S₃Sb₂ [Pnma, #62], -0.75% uniaxial deformation along [010] | CHGNet 0.3.0+D3(BJ) (machine-learned potential) | volume per atom 21.6 Å³ per atom [observed: unstrained S3Sb2 (Pnma): volume 24.36 Å³/atom (diffraction)]
FePt2Ni9 [Cmmm] | EAM (force field) | volume per atom 11.2 Å³ per atom
alpha-N₄Si₃ [P31c, #159], pressure: 1.5 GPa | PET-OMAD-S (machine-learned potential) | volume per atom 10.5 Å³ per atom [observed: N4Si3 (P31c) at ambient pressure: volume 10.49 Å³/atom (diffraction)]
GaP [R-3m], +1% biaxial strain in the (11-20) plane | DFT (PBEsol) | volume per atom 20.5 Å³ per atom [observed: unstrained GaP (F-43m): volume 20.24 Å³/atom (diffraction)]
B₃N₄Sc [Imm2, #44], pressure: 3 GPa | GFN1-xTB (tight binding) (remark: doubtful: it relaxed to a cell whose proportions differ from the given one's by over 8%) | volume per atom 7.7 Å³ per atom
CdPb₄Se₃Te₂ [Cm, #8] | GFN1-xTB (tight binding) | volume per atom 27.4 Å³ per atom
B2 AuLu, -1% isotropic strain within the (111) plane | PET-OMat-S (machine-learned potential) | volume per atom 21.7 Å³ per atom [observed: unstrained AuLu (Pm-3m): volume 21.35 Å³/atom (diffraction)]
PbSnO3 [P4mm] | AM05 | volume per atom 13.8 Å³ per atom [observed: PbSnO3 (Fd-3m): volume 15.39 Å³/atom (diffraction)]
O₅Ta₂ [Cmmm, #65] | MACE-MPA-0 (machine-learned potential) | volume per atom 14.2 Å³ per atom [observed: O5Ta2 (Pmmm): volume 12.73 Å³/atom (diffraction)]
CrN₂Ru₂Ti [P4mm, #99] | DFT-LDA | volume per atom 10.6 Å³ per atom
Al2SeS [P3m1], +3% biaxial strain in the (0001) plane | PBE+D3(BJ) | volume per atom 23.9 Å³ per atom
Ba₂O₆TaZr [P4/mmm, #123], +2% uniaxial deformation along [100] | DFT (PBE) | volume per atom 14.7 Å³ per atom
ordered ZnGe₀.₅Si₀.₅N₂ [P2₁, #4] | PET-MAD-S 1.6 (machine-learned potential) | volume per atom 10.8 Å³ per atom
Rh2NiCu2 [Immm] | DFT (PBEsol) | volume per atom 12.2 Å³ per atom
CHf₂N [P4/mmm, #123], -2.4% isotropic strain within the (001) plane | DFT (PBE) | volume per atom 11.7 Å³ per atom
NbO₄Sc [Pmn2₁, #31], -2% uniaxial deformation along [001] | DFT (PBEsol) | volume per atom 11.2 Å³ per atom
C₃Nb₂Ta [C2/m, #12], Immm ordering | PET-OMat-S (machine-learned potential) | volume per atom 11.4 Å³ per atom
O₆PbSrZr₂ [P4mm, #99] | SevenNet-0 (machine-learned potential) | volume per atom 15.0 Å³ per atom
CGe₃Si₈ [Cm, #8], -4.5% uniaxial deformation along [100] | PET-OMAD-S (machine-learned potential) | volume per atom 19.3 Å³ per atom
As₂NiO₆ [P3̄1m, #162] | DFT-LDA | volume per atom 9.4 Å³ per atom
GeO₄Zr [Pc, #7] | DFT (PBEsol) | volume per atom 10.5 Å³ per atom [observed: GeO4Zr (I41/a): volume 10.41 Å³/atom (diffraction)]
hcp Ag [P6₃/mmc, #194] | PBE+D3(BJ) | volume per atom 17.0 Å³ per atom [observed: volume 17.81 Å³/atom (diffraction)]
Ag₇Pd [Pmm2, #25] | EAM (force field) | volume per atom 16.8 Å³ per atom
ordered BiSI₀.₅Cl₀.₅ [Pmn2₁, #31] | r²SCAN+D3(BJ) | volume per atom 28.3 Å³ per atom